DFT results

| Formula | Space group | System | experiment | Theory | Remark | Result |
|---|---|---|---|---|---|---|
| cubic KTO | - | - | bulk modulus = 235 GPa (cubic perovskite, adiabatic) | r2SCANh | - | bulk modulus 216 GPa |
| blue vitriol (CuSO₄·5H₂O) | - | - | - | RPBE | it relaxed far from the starting structure | spin moment of Cu 0.69 μB |
| delta-molybdenum mononitride | P6₃mc, #186 | - | - | r2SCAN+rVV10 | - | spin moment of Mo 0.00 μB |
| α-sodium thiophosphate | - | - | highest zone-centre phonon = 570 cm⁻¹ (powder, 100 K, Raman) | PET-MAD, harmonic, on a structure that the potential relaxed and DFT didn't | without LO-TO splitting | highest zone-center phonon 546 cm-1 |
| marcasite-type As₂Os | - | - | - | HSE06, corrected for spin-orbit coupling | - | calculated least direct gap 1.53 eV |
| CrB-type YSi | Cmcm | - | a = 4.26, b = 10.53, c = 3.83 Å (orthorhombic Cmcm, 300 K, powder XRD, on the paper's own axes) | r2SCAN | - | lattice constant a 4.286 Å; lattice constant b 10.560 Å; lattice constant c 3.838 Å |
| marcasite-type iron diselenide | - | - | - | HSE06 | - | spin moment of Fe 0.00 μB |
| alpha-manganese(II) sulfate | - | at the r2SCAN+U geometry | - | RPA | - | cohesive energy 4.25 eV per atom |
| Ge₂MnNa₂Se₆ | I4/mcm, #140 | - | - | rVV10 | - | formation energy -0.53 eV/atom |
| tantalum trichloride | C2/m, #12 | - | TaCl3 (Fd-3m): volume = 41.17 Å³/atom (diffraction) | optB86b-vdW | - | volume 23.0 Å³/atom |
| D022 VNi3 | I4/mmm | - | - | HSEsol | - | spin moment of V 0.59 μB; spin moment of Ni 0.30 μB |
| InMnNi₂ | Fm3̄m, #225 | - | saturation moment per atom = 1.11 μB (L2_1) | PBEsol | - | magnetic moment 1.04 μB/atom |
| eitelite C₂MgNa₂O₆ | - | - | - | HSE06 | - | formation energy -1.95 eV/atom |
| rutile stannic oxide | - | - | bulk modulus = 203 GPa (polycrystal, 293 K, adiabatic) | optB86b-vdW | - | bulk modulus 185 GPa |
| zinc-blende AlP | F-43m | - | - | r2SCAN | - | volume 20.5 Å³/atom |
| AlNi₂Zr | Fm3̄m, #225 | - | a = 6.12 Å | rev-vdW-DF2 | - | lattice constant a 6.097 Å |
| EuGeS₄Zn | Fddd, #70 | - | - | r2SCAN+rVV10 | - | cohesive energy 4.06 eV per atom |
| zircon-type LuPO4 | I41/amd | - | volume = 11.40 Å³/atom (diffraction) | HSEsol | - | volume 11.3 Å³/atom |
| arsenic(V) oxide | P2₁2₁2₁, #19 | - | volume = 12.07 Å³/atom (diffraction) | vdW-DF2 | - | volume 13.5 Å³/atom |
| celestine (strontium sulfate) | - | - | formation enthalpy = -1453.1 kJ/mol (298 K) | PBEsol | - | formation energy -2.32 eV/atom |
| Y2C electride | R-3m | - | volume = 22.71 Å³/atom (diffraction) | HSEsol | - | volume 22.6 Å³/atom |
| tetragonal lanthanum dicarbide | - | - | a = 3.934, c = 6.572 Å (CaC2 type, 297 K, neutron diffraction) | RPBE | - | lattice constant a 3.992 Å; lattice constant c 6.608 Å |
| rock-salt rubidium bromide | Fm3̄m, #225 | using the r2SCAN-rVV10 relaxed structure | bulk modulus = 13 GPa (NaCl structure, 298 K, adiabatic) | RPA | - | bulk modulus 15 GPa |
| wolframite-type zinc tungstate | - | - | bulk modulus = 145 GPa (wolframite) | PBE+D3 | - | bulk modulus 146 GPa |